Compound  Symmetry  System  lab value  Method  Result
rucklidgeite (PbBi2Te4)  R-3m  -  formation enthalpy = -168.5 kJ/mol, or -0.2495 eV/atom (298 K)  vdW-DF3-opt2  E_form -0.27 eV per atom
monoclinic La₄Sb₃S  P2/c, monoclinic  -  -  r2SCAN+rVV10  cell volume per atom 32.4 Å^3/atom
tetragonal ZnBeSi₂N₄  I4̄, tetragonal  -  -  QSGW  calculated band gap Eg 6.36 eV
La3GaO6  Cmc21  -  -  r2SCAN, of the electrons alone, at long wavelengths  double refraction 0.023; refr. index 2.008
C36 ZrFe₂  -  -  ZrFe2 (Fd-3m): formation enthalpy = -75 kJ/mol, or -0.2591 eV/atom (298.15 K, value recommended from a review of earlier thermodynamic measurements)  DFT (r2SCAN)  E_form -0.20 eV per atom
orthorhombic MgCd₂S₃  Cmc2₁, orthorhombic  -  -  r2SCAN+rVV10  G-modulus 17 GPa; Young's modulus of elasticity 47 GPa
CaRhAl  Pnma  (112) surface  -  DFT (r2SCAN)  surface energy σ 1.06 J/m2
tetragonal Sr₃Ga₂O₆  I4/mmm, tetragonal  -  -  TASK  calculated TASK lowest direct band gap minus fundamental band gap 0.80 eV
orthorhombic Cu₂MgIn₂S₅  C222₁, orthorhombic  -  -  vdW-DF-cx  cell volume per atom 21.4 Å^3/atom
rhombohedral SiTe  R3m, rhombohedral  -  SiTe (amorphous): optical gap = 1.24 eV (mobility edge to mobility edge transition, pump-probe reflectivity)  hybrid DFT (HSE06)  calculated band gap Eg 0.12 eV
orthorhombic GaAl₂P₃  Imm2, orthorhombic  temperature: 300, grain: 20  -  hybrid DFT (HSE06)  BTE-predicted c-direction phonon thermal conductivity κph at room temperature in HSE06 42.71 W/(m K)
monoclinic Rb₂Bi₄Se₇  P2₁/m, monoclinic  -  -  Meep, on r2SCAN+rVV10 with the gap of HSE06  193 nm extinction ratio as a wire-grid polarizer 3.5 dB; transmittance of the wire-grid polariser at a wavelength of 193 nm 16 %
tetragonal CeMo₂Si₂C  P4/mmm, tetragonal  -  -  DFT (r2SCAN)  E_form -0.54 eV per atom
tetragonal La₂SbO  P4/nmm, tetragonal  -  -  DFT (r2SCAN)  E_form -2.33 eV per atom
garnet-type Co₃Al₂Si₃O₁₂  -  -  -  r2SCAN+U  B0 187 GPa
orthorhombic AgTa₃O₈  Ibam, orthorhombic  -  -  hybrid DFT (HSE06)  calculated band gap Eg 3.80 eV